In the lab, LaH2 (Fm-3m) shows a volume of 15.17 Å³/atom (diffraction). rev-vdW-DF2 gives cubic LaH2 an average volume per atom of 15 A^3/atom.
PBEsol gives InY3Al2N6 (space group Cm, No. 8) a computed direct band gap of 1.369 eV.
WC predicts that Y3PbC (space group Pm-3m, No. 221) (lattice parameters set to La3PbC values) has a DOS within ~0.2 eV of EF of 0.593 states/eV per atom.
revPBE gives a sheet of NbSSe a DOS within ~0.2 eV of EF of 0.948 states/eV per atom.
PET-OMAD-S (machine-learned potential) gives AuCuSb (space group Pmm2, No. 25) (-1% (001) biaxial strain) an energy relative to the unstrained structure of 0.546 meV atom⁻¹ and an average of the two in-plane principal stresses (tension taken as positive) of -0.411 GPa.
PBE gives Al2PAs (space group P3m1, No. 156) an electron effective mass of 0.33 m₀.
WC predicts that HgZn3S4 (space group P3m1, No. 156) (strained +3.38% in shear between [1-100] and [11-20]) has a reciprocal of the direction-averaged inverse hole effective mass of 0.506 m₀.
PBEsol gives HfTi3Nb2N6 (space group P3m1, No. 156) a cell length a of 3.044 Å, a unit-cell edge length c of 15.06 Å, a density ρ of 8.136 g/cm^3, an average distance from each atom to its closest neighbor of 2.148 Å, a minimum first-shell distance around Hf of 2.191 Å and a maximum first-shell bond length around hafnium of 2.204 Å.
r2SCAN predicts that W3Ru (space group P2/m, No. 10) (strained +1.2% in shear between [010] and [100]) has a DOS within ~0.2 eV of EF of 0.805 states/eV per atom, a mean Fermi speed of 4.743 10⁵ m/s, an energy relative to the unstrained structure of 0.856 meV atom⁻¹ and a shearing stress (τ) of 1.485 GPa.
PBEsol predicts that InGa6AlN8 (space group Pm, No. 6) (-0.5% (010) biaxial strain) has an energy relative to the unstrained structure of 0.671 meV atom⁻¹ and an average of the two in-plane principal stresses (tension taken as positive) of -1.826 GPa.
PBE predicts that Ga3PAs2 (space group P3m1, No. 156) has a θD from the mean sound velocity of 353.7 K.
Experiment gives unstrained Bi4Ti3O12 (Fmmm) a volume of 12.97 Å³/atom (diffraction). PET-OMat-S (machine-learned potential) gives Bi4Ti3O12 (space group C2/m) (-0.8% biaxial strain in the (001) plane) an average volume per atom of 13 A^3/atom.
r2SCAN predicts that Ba2AsVO6 (space group Amm2, No. 38) (remark: doubtful: the k-mesh, or the interpolation on it, may be too coarse) has a maximum local spin moment of 0.487 μB.
optB88-vdW gives SnSe (space group Cmcm, No. 63) (uniaxial strain ∥ [100]: -1%) an electron effective mass of 0.23 m₀.
LDA gives TaSnS3Se (space group P3m1, No. 156) a DOS within ~0.2 eV of EF of 0.452 states/eV per atom.
PBE+D3(BJ) predicts that PbSnP2 (space group R3m, No. 160) has a computed direct band gap of 0.729 eV.
PBEsol gives Zn4S3Se (space group P3m1) (+1% biaxial strain in the (11-20) plane) an out-of-plane strain ε⊥ for the (11-20) orientation of -0.815 %.
r2SCAN predicts that Li4YNbN4 (space group P2/m) has a computed Eg of 1.2 eV.
WC predicts that HfZrGe2O8 (space group C222, No. 21) has a computed Eg of 2.7 eV.
PBE gives Cs2RbF3 (space group I4/mmm, No. 139) (biaxially strained by +2.4% in the (110) plane, cell otherwise fixed) (remark: without LO-TO splitting) an ω_max(Γ) of 174 cm-1.
RPBE gives CuSn4 (space group Ccce, No. 68) (+1% (001) biaxial strain) (remark: doubtful) a DOS within ~0.2 eV of EF of 0.452 states/eV per atom.
MACE-MPA-0 (machine-learned potential) predicts that InGa2Al3As6 (space group P31m, No. 157) has an average volume per atom of 25 A^3/atom.
LDA predicts that beta-Sn3N4 (remark: doubtful) has a heat of formation of 0.0 eV per atom.
MACE-MPA-0 (machine-learned potential) gives FeCo5Pt6 (space group Cmmm) an average volume per atom of 14 A^3/atom.